When LiCuInAlTe4 [I-4, no. 82] (+1% uniaxial deformation along [110]) is calculated with r2SCAN, the volume is 30.2 Å^3/atom.
When SrN3Br [P2_1/m, no. 11] is calculated with vdW-DF-cx, the volume is 17.7 Å^3/atom.
We ran r2SCAN+D3(BJ) on Mg2CdZnSe4 [Amm2, no. 38] and found that its volume is 25.6 Å^3/atom.
We ran r2SCAN on SiC2N4 [Pn-3m, no. 224] (3 GPa) and found that its volume is 20.4 Å^3/atom.
When GdSiO [C2/m, no. 12] is calculated with PBEsol, the volume is 17.3 Å^3/atom.
When LaHg3Al [I4mm, no. 107] ((001) biaxial strain, ε = -1%) is calculated with HSE06, the volume is 23.9 Å^3/atom.
When SrMg [Pm-3m] is calculated with LDA, the volume is 33.5 Å^3/atom.
We ran HSE12s on Zr4RuAlC2 [P-6m2, no. 187] and found that its volume is 16.2 Å^3/atom.
When Mg4Sn3GeSb8 [P1, no. 1] is calculated with SOGGA, the volume is 33.3 Å^3/atom.
We ran PBEsol on CsAuH2 [R-3m, no. 166] (remark: doubtful: it relaxed to a cell whose proportions differ from the given one's by over 8%) and found that its volume is 27.4 Å^3/atom.
We ran PBEsol on CrAu2 [P6_3/mmc, no. 194] (remark: not the ground state) and found that its volume is 16.4 Å^3/atom.
When Gd2In [P63/mmc] is calculated with HSE06, the volume is 29.2 Å^3/atom. In the lab, it shows a volume of 28.57 Å³/atom (diffraction).
We ran PBEsol on Bi2O2Se [I4/mmm, no. 139] and found that its volume is 18.2 Å^3/atom. Experimentally, it has a volume of 18.49 Å³/atom (diffraction).
We ran HSE06 on LiTiRhPb [F-43m, no. 216] (2.5 GPa) and found that its volume is 15.5 Å^3/atom.
When BaCaZnTe3 [Cmcm, no. 63] is calculated with r2SCAN+D3(BJ), the volume is 32.8 Å^3/atom.
We ran PET-OMAD-S (machine-learned potential) on Ga3AlP3As [Cm, no. 8] and found that its volume is 20.8 Å^3/atom.
When V5Ni [P2/m, no. 10] is calculated with PET-OMat-S (machine-learned potential), the volume is 13.0 Å^3/atom.
We ran PBEsol+D3(BJ) on NaLaSSe [R3m, no. 160] and found that its volume is 24.9 Å^3/atom.
We ran r2SCAN+D3(BJ)-ATM on Ba2CdTeO6 [R-3, no. 148] ((0001) biaxial strain, ε = +3.6%) and found that its volume is 15.2 Å^3/atom.
When PtAuSn4 [P4/mmm, no. 123] is calculated with PBEsol, the volume is 23.6 Å^3/atom.
When ScTi2B4 [Immm, no. 71] is calculated with BEEF-vdW, the volume is 10.3 Å^3/atom.
We ran r2SCAN+D4 on Mg3HgS4 [P-43m] (at 2 GPa) and found that its volume is 22.4 Å^3/atom.
We ran EAM (force field) on TiCo4Pt [F-43m] and found that its volume is 12.6 Å^3/atom.
We ran vdW-DF on NiAlCu2 [I-4m2, no. 119] and found that its volume is 12.8 Å^3/atom.